Simulation summary

| formula | observed | theory | theoretical bandgap [eV] |
|---|---|---|---|
| 2H delafossite InAgO<sub>2</sub> | InAgO2 (3-layer polytype, R-3m): band gap 2.1 eV (powder, diffuse reflectance) | WC | 0.28 |